First-principles data

Formula & Symmetry & measured & Functional & Average volume per atom [Å³ per atom] \\
\hline
KCdP & P6$_3$/mmc, #194 & - & DFT (r2SCAN) & 27.8 \\
Ag$_3$VO$_4$ (silver orthovanadate) & Pmn2$_1$, #31 & Ag3VO4 (C2/c): volume = 14.58 Å³/atom (100 K, diffraction) & DFT (r2SCAN) & 14.7 \\
ReRuB$_2$ & Imm2, #44 & - & DFT (r2SCAN) & 10.3 \\
Pt$_2$InSe$_3$ & R$\bar{3}$m, #166 & - & r2SCAN+rVV10 & 22.9 \\
tetragonal rubidium hexabromotellurate & - & - & r2SCAN+rVV10 & 34.1 \\
K$_2$HgI$_4$ & P$\bar{4}$m2, #115 & K2HgI4 (P31c): volume = 63.02 Å³/atom (diffraction) & hybrid DFT (HSE06) & 47.9 \\
NaPd$_2$H$_2$ & I4/mmm, #139 & - & DFT (r2SCAN) & 10.9 \\
Hf$_6$RuAl$_2$ & P$\bar{6}$2m, #189 & - & DFT (r2SCAN) & 19.9 \\
BaCuAs & P6$_3$/mmc, #194 & - & r2SCANh & 25.1 \\
TiMoBeGe & P21/m & - & DFT (r2SCAN) & 13.6 \\
Cs$_2$MgH$_4$ & C2/m, #12 & Cs2MgH4 (Pnma): volume = 23.59 Å³/atom (diffraction) & r2SCAN+rVV10 & 22.8 \\
TiNb2Cd & Cmm2 & - & r2SCAN+rVV10 & 18.1 \\
Mg$_2$PdP & Fm$\bar{3}$m, #225 & - & DFT (r2SCAN) & 16.4 \\
ReSi$_2$CN$_3$ & R3m, #160 & - & r2SCAN+rVV10 & 10.3 \\
BaMgGe & P4/nmm, #129 & volume = 28.42 Å³/atom (diffraction) & DFT (r2SCAN) & 28.8 \\
LiAsP$_2$O$_7$ & P2$_1$, #4 & - & DFT (r2SCAN) & 13.4 \\
Rb$_4$PdS & I4$_1$/amd, #141 & - & r2SCAN+rVV10 & 40.1 \\
Li2AgBiSe3 & P-1 & - & r2SCAN+rVV10 & 23.5 \\
AuAsTe & Pca2$_1$, #29 & - & r2SCAN+D4 & 26.2 \\
Sc$_4$Au$_3$In & Im$\bar{3}$m, #229 & - & DFT (r2SCAN) & 20.1 \\
AgPb$_2$Br$_5$ & C2/c, #15 & volume = 29.22 Å³/atom (diffraction) & r2SCAN+rVV10 & 28.9 \\
Mg$_4$HgIn & P4/mmm, #123 & - & DFT (r2SCAN) & 22.1 \\
CaPbTi$_2$O$_6$ & Amm2, #38 & - & r2SCAN+rVV10 & 12.4 \\
CaTl$_2$Sn & P4/mmm, #123 & - & DFT (r2SCAN) & 27.8 \\